Calculated properties

rhombohedral perovskite LaCuO₃, (101̄0) in-plane biaxial strain of -1.5%
functional: PET-OMAD-S (machine-learned potential)
volume: 11.5 Å³ per atom
measured: unstrained LaCuO3 (R-3c): volume = 11.54 Å³/atom (diffraction)

hexagonal Be₂Ta [P6/mmm, No. 191]
functional: MS-B86bl
volume: 11.4 Å³ per atom

rhombohedral Zr₃S₂Se₄ [R3, No. 146], at 1 gigapascals
functional: r2SCAN+D3(BJ)
volume: 23.9 Å³ per atom

orthorhombic Co₄Ni [Immm, No. 71]
functional: PBEsol
volume: 10.4 Å³ per atom

tetragonal Sc₂RuIn [P4/mmm, No. 123], at 1 gigapascals
functional: HSE03
volume: 19.1 Å³ per atom
measured: Sc2RuIn (P4/mmm) at ambient pressure: volume = 19.23 Å³/atom (293 K, diffraction)

SrF2 [P-62m]
functional: PBEsol
volume: 14.3 Å³ per atom
measured: SrF2 (Fm-3m): volume = 16.26 Å³/atom (diffraction)

cubic V₇Pt [Im3̄m, No. 229]
functional: r2SCAN+SOC
volume: 13.3 Å³ per atom

hexagonal ordered SrAuP₀.₅As₀.₅ [P6̄m2, No. 187]
functional: rMS-RPBEl
volume: 24.5 Å³ per atom

CaCo2Si2 [I4/mmm], +1% uniaxial strain along [110]
functional: HSE06
volume: 14.7 Å³ per atom

triclinic SnPt₃S₄Se₂Te₂ [P1, No. 1]
functional: rVV10
volume: 22.8 Å³ per atom

monoclinic CsSnF₂Br [Cm, No. 8]
functional: PBEsol
volume: 29.7 Å³ per atom

BaCaNi [P21/m], -1% uniaxial strain along [100]
functional: r2SCAN+rVV10
volume: 34.3 Å³ per atom

orthorhombic PbSi₃ [Fmm2, No. 42]
functional: r2SCAN
volume: 25.7 Å³ per atom

trigonal AgLi₂LaP₂ [P3̄m1, No. 164], +3% strain applied along the [0001] axis
functional: LDA
volume: 17.2 Å³ per atom

SnBi4S7 [P-3m1], +2.4% uniaxial strain along [11-20]
functional: vdW-DF2
volume: 29.1 Å³ per atom

cubic TiPdPb [F4̄3m, No. 216]
functional: LDA
volume: 19.6 Å³ per atom

monoclinic Sc₂Pt₂Zn [C2/m, No. 12]
functional: PBEsol
volume: 17.7 Å³ per atom

orthorhombic ordered Ta₁.₅Nb₀.₅Co [Fmm2, No. 42]
functional: PBEsol
volume: 15.1 Å³ per atom

tetragonal Zr₂NbAu [P4/mmm, No. 123]
functional: r2SCAN
volume: 20.0 Å³ per atom

tetragonal ordered In₀.₂₅Ga₀.₂₅Al₀.₅Sb [P4̄m2, No. 115]
functional: PBEsol
volume: 30.4 Å³ per atom

cubic Cs₂LiAlCl₆ [Fm3̄m, No. 225]
functional: HSE06
volume: 26.1 Å³ per atom

monoclinic La₂PdZn₂ [C2/m, No. 12]
functional: PET-OMAD-S (machine-learned potential)
volume: 22.0 Å³ per atom

CuAu-ordered CuInS2 [P-4m2]
functional: r2SCAN
volume: 21.2 Å³ per atom
measured: CuInS2 (I-42d): volume = 21.04 Å³/atom (diffraction)

cubic LiTiRuBi [F4̄3m, No. 216]
functional: optPBE-vdW
volume: 16.6 Å³ per atom

Y3Ru2Ni [P4/mmm], +2% biaxial strain in the (110) plane
functional: HSE06
volume: 19.8 Å³ per atom

FePt2Hg [P4/mmm]
functional: HISS
volume: 15.8 Å³ per atom

tetragonal TiCrN [P4/nmm, No. 129]
functional: HSE06
volume: 10.1 Å³ per atom

cubic LiTiRhGe [F4̄3m, No. 216]
functional: WC
volume: 13.5 Å³ per atom

cubic Ti₄Ni₃PtGe₄ [P4̄3m, No. 215]
functional: r2SCAN
volume: 15.5 Å³ per atom

tetragonal dicopper sulfide [P4₃2₁2, No. 96]
functional: vdW-DF3-opt1
volume: 14.2 Å³ per atom
measured: volume = 15.02 Å³/atom (diffraction)

AlNbO4 [F-43m]
functional: WC
volume: 23.7 Å³ per atom

orthorhombic Sc₂ZrGa [Pmmm, No. 47]
functional: LDA
volume: 19.5 Å³ per atom